First-principles data

Task: estimate the hybrid DFT (HSE06) result for Ba2LuPO6 in Fm-3m (+0.8% biaxial strain in the (001) plane).
Answer: calculated bandgap 6.25 eV

Q: What does HSEsol give for Mo5Ru3 in P4/mmm?
A: The calculated bandgap is 0.00 eV.

Task: estimate the hybrid DFT (HSE06) result for NbSnSe2 in P-6m2.
Answer: calculated bandgap 0.00 eV

Task: estimate the DFT (LDA) result for ordered Mg0.4Cd0.6S in R3m.
Answer: calculated bandgap 1.72 eV

Q: What does evGW0@r2SCAN give for magnesium aluminate (MgAl2O4) in Cmcm (under uniaxial strain of +0.5% in the [001] direction)?
A: The calculated bandgap is 8.60 eV.

Task: estimate the DD-r2SCANH+SOC result for Sr2GaNbO6 in Fm-3m.
Answer: calculated bandgap 5.72 eV
In the lab, Sr2GaNbO6 (I4/m) shows a band gap of 3.8 eV (powder, diffuse reflectance).

Q: What does hybrid DFT (HSE06) give for Al2SiS in I-42d?
A: The calculated bandgap is 1.75 eV.

Q: What does hybrid DFT (HSE06) give for Nb3Mo2Ru in P4/mmm?
A: The calculated bandgap is 0.00 eV.

Task: estimate the HSE12s result for WZrS2Se2 in P3m1 (+1.6% biaxial (0001) strain at constant perpendicular cell length).
Answer: calculated bandgap 0.00 eV

Task: estimate the hybrid DFT (HSE06) result for Rb3AuC4N4 in R3c (lattice parameters set to K3AuC4N4 values).
Answer: calculated bandgap 5.67 eV

Q: What does DD-PBE0 give for CaZn2PCl3 in Pm?
A: The calculated bandgap is 3.59 eV.

Q: What does HSE12 give for Cs2Sn2PSb in P3m1?
A: The calculated bandgap is 0.76 eV.